Compound, Space group, Case, Functional, Remark, Result, lab value
Pt2B, P63/mmc, -, vdW-DF3-opt2, -, net moment 0.00 μB/atom, -
zinc blende CuCl, -, at the r²SCAN equilibrium geometry, PBE0, -, computed band gap 3.12 eV, "band gap 3.35 eV (298 K, direct)"
KPb2Cl5, P21/c, -, PBE0, it relaxed far from the starting structure, computed band gap 5.35 eV, band gap 4.79 eV (monoclinic)
Re3B, Cmcm, -, r2SCAN, -, cohesive energy 7.43 eV per atom, -
EuVO4, I41/amd, -, PBE0, -, net moment 1.00 μB/atom, -
half-Heusler HfPtSn, -, -, rVV10, -, volume 22.2 Å³/atom, volume 20.94 Å³/atom (diffraction)
Cs2MgSn3Se8, P212121, -, revPBE+D3, -, volume 32.5 Å³/atom, "volume 33.29 Å³/atom (293 K, diffraction)"
B1 RbBr, -, -, revPBE+D3, -, computed least direct gap 4.55 eV, band gap 7.4 eV (rocksalt)
fcc Ca, Fm-3m, -, rev-vdW-DF2, -, isotropic shear modulus 7.37 GPa; isotropic Young's modulus 19.4 GPa; isotropic Poisson's ratio 0.313; elastic constant C11 22.3 GPa; elastic constant C12 14.7 GPa; elastic constant C13 14.7 GPa, "shear modulus 7.38 GPa, Young's modulus 20.7 GPa (FCC, 298 K), Poisson's ratio 0.31 (348 K), C11 22.8 GPa (single crystal), C12 16 GPa (single crystal)"
MgB4, Pnma, -, HSE06+D3, -, lattice constant a 5.370 Å; lattice constant b 4.335 Å; lattice constant c 7.363 Å, "a = 5.464, b = 4.428, c = 7.472 Å (diffraction, on the paper's own axes)"
rock salt LaSb, Fm-3m, -, LAK, -, volume 37.1 Å³/atom, volume 34.17 Å³/atom (diffraction)
C15 ZrCr2, Fd-3m, -, B3LYP, -, volume 18.1 Å³/atom, volume 15.65 Å³/atom (diffraction)
brucite Mg(OH)2, P-3m1, -, r2SCAN+rVV10, -, electronic permittivity 2.51, "electronic permittivity 2.5 (brucite, single crystal, along c, square of measured refractive index)"
GdScS3, Pnma, at the r²SCAN equilibrium geometry, PBE0, -, computed band gap 3.50 eV, band gap 2.1 eV (optical band gap)
VMoO5, P4/n, -, vdW-DF3-opt2, -, energy of formation -2.27 eV/atom, -
Eu, Im-3m, -, r2SCAN, in its own antiferromagnetic order, net moment 0.00 μB/atom, -
rock salt AgBr, -, -, OFR2, -, TO phonon at Γ 87.5 cm⁻¹, "zone-centre TO phonon 79.6 cm⁻¹ (single crystal, 298 K)"
NaCl-type RbI, -, -, LAK, without LO-TO splitting, top optical phonon 82 cm-1, "RbI (Fm-3m): highest zone-centre phonon 76 cm⁻¹ (film, far-infrared transmission)"
orthorhombic YFeO3, Pnma, -, PBE+D3, "of the electrons alone, at long wavelengths", refractive index 3.49; birefringence 0.230, "size of the birefringence 0.034 (single crystal, n_a - n_b, light along c, wavelengths 1100-1800 nm; later compensator data somewhat smaller, polarization rotation spectrum)"
Ga2Sn2S5, Pna21, at the r²SCAN equilibrium geometry, an optimally tuned hybrid with spin-orbit coupling, -, computed band gap 2.53 eV, Ga2Sn2S5 (orthorhombic): band gap 2.02 eV
NaCl-type BaS, -, structure from r2SCAN with the rVV10 vdW correction, r2SCANh, -, computed least direct gap 3.25 eV, "smallest direct gap 3.94 eV (NaCl structure, 2 K, at X)"
NaB15, Imma, -, AM05, -, lattice constant a 5.817 Å; lattice constant b 10.268 Å; lattice constant c 8.352 Å, "a = 5.847, b = 10.298, c = 8.415 Å (diffraction, on the paper's own axes)"
chalcopyrite AgGaSe2, I-42d, -, r2SCAN, -, lattice constant a 6.009 Å; lattice constant c 11.006 Å, "a = 5.98 Å (chalcopyrite, 300 K)"
pyrope garnet Mg3Al2Si3O12, -, -, PBE, -, volume 9.7 Å³/atom, volume 9.40 Å³/atom (diffraction)
PbCl2-type ThS2, Pnma, -, HSE06, -, computed band gap 1.77 eV, -
SnNb2O6, C2/c, on the r2SCAN structure, B3LYP, -, computed least direct gap 3.13 eV, -
Y3Sc2Al3O12 garnet, -, at the r²SCAN equilibrium geometry, G₀W₀@HSE06, -, computed band gap 7.49 eV, "band gap 6.0 eV (garnet, 298 K)"
hcp Sc, P63/mmc, -, revPBE+D3, -, bulk modulus 58 GPa, "bulk modulus 56.6 GPa (α, close-packed hexagonal, 300 K)"
TlTiO(PO4), Pna21, -, BLYP, -, electronic permittivity 4.31, -
K4Nb6O17, Pna21, -, RPBE, the highest of several in any direction, LO phonon at Γ 882 cm⁻¹, -
Cs2SnP2Se6, P21/c, -, RPBE, it relaxed far from the starting structure, computed band gap 1.97 eV, band gap 2.06 eV (monoclinic)
GaCl3, C2/m, -, optB86b-vdW, -, volume 28.7 Å³/atom, volume 29.31 Å³/atom (diffraction)